| Crystal | Space group | System | experiment | Method | Remark | Result |
|---|---|---|---|---|---|---|
| TiMnO$_{3}$-II | - | at 5 GPa | - | PBEsol | - | total magnetic moment per atom 0.00 μ_B/atom |
| tetragonal V$_{5}$Se$_{4}$ | I4/m, No. 87 | +1.5% uniaxial strain along [100] | - | r2SCAN | - | length of lattice vector c 3.330 Å; theoretical density 6.567 g/cm³; average distance from each atom to its closest neighbor 2.490 Å; min. Se–1NN distance 2.464 Å; d$_{max}$ from Se to its first coordination shell 2.651 Å; mean transverse strain ε$_{trans}$ -0.499 % |
| cubic Y$_{3}$Tl | Pm$\bar{3}$m, No. 221 | - | - | HSE06 | - | C$_{44}$ 23.50 GPa; Poisson's ratio ν$_{H}$ in the Hill approximation 0.299; longitudinal sound velocity v$_{l}$ (polycrystalline) 3.357 km s⁻¹; S-wave velocity of the polycrystalline material 1.797 km s⁻¹; Debye temperature from elastic constants 194.4 K |
| beta-indium monoselenide | P6$_{3}$/mmc, No. 194 | - | band gap = 1.34 eV (12 K, photoluminescence) | B1WC | - | calculated bandgap 1.27 eV |
| tetragonal V$_{2}$FeIr$_{9}$ | P4/mmm, No. 123 | - | - | SevenNet-0 (machine-learned potential) | not the ground state | average volume per atom 14.0 Å3/atom |
| trigonal Hf$_{4}$SnS$_{9}$Se | P3m1, No. 156 | at 2 GPa | - | HSE06+D3 | - | average volume per atom 21.6 Å3/atom |
| BaAg2C2O6 | P-3 | - | - | r²SCAN+rVV10 | doubtful | direction-averaged hole mass m$_{h}$ (harmonic mean) 3.011 m0 |
| triclinic HfZrPdS$_{6}$ | P1, No. 1 | +2% biaxial strain in the (010) plane | - | WC | doubtful | electron effective mass 0.41 m0 |